| Compound | Space group | Theory | Volume [Å³ per atom] | observed |
|---|---|---|---|---|
| Sc2Pt3Al5 | Cmc21 | r2SCAN | 16.9 | - |
| calcium rhodium oxide (CaRh2O4) | Pnma, no. 62 | r2SCAN0 | 10.6 | volume 10.48 Å³/atom (diffraction) |
| sodium gadolinium molybdenum oxide (Na5GdMo4O16) | I4_1/a, no. 88 | r2SCAN+U | 14.3 | - |
| SrPo | Fm-3m, no. 225 | r2SCAN | 40.3 | volume 39.23 Å³/atom (diffraction) |
| SiSe | Cmc2_1, no. 36 | r2SCAN+rVV10 | 24.4 | - |
| BaAg3Al2 intermetallic | P6/mmm, no. 191 | r2SCAN+rVV10 | 21.5 | - |
| calcium bismuth manganese oxide (Ca2BiMnO6) | Cmc2_1, no. 36 | r2SCAN | 14.5 | - |
| strontium lanthanum silver fluoride (Sr2LaAgF8) | I4/mmm, no. 139 | r2SCAN | 16.1 | - |
| Ag2MgGeSe4 | I-4, no. 82 | r2SCANh | 25.8 | - |
| AgIn2AsS2 | I-4m2 | r2SCAN | 25.9 | - |
| bismuth iron oxide (Bi2FeO6) | C2/c, no. 15 | r2SCAN | 13.6 | - |
| wulfenite (PbMoO4) | - | r2SCANh | 14.9 | volume 14.88 Å³/atom (diffraction) |
| 1T'-TaTe2 | C2/m | r2SCAN+D4 | 27.1 | volume 26.32 Å³/atom (diffraction) |
| Gd2Ti2O5Te2 | I4/mmm | HSE06 | 18.8 | - |
| Hf4TiN4 | I4/m | r2SCAN | 12.4 | - |
| La2Mg2Al15 intermetallic | R-3m, no. 166 | r2SCAN | 18.8 | - |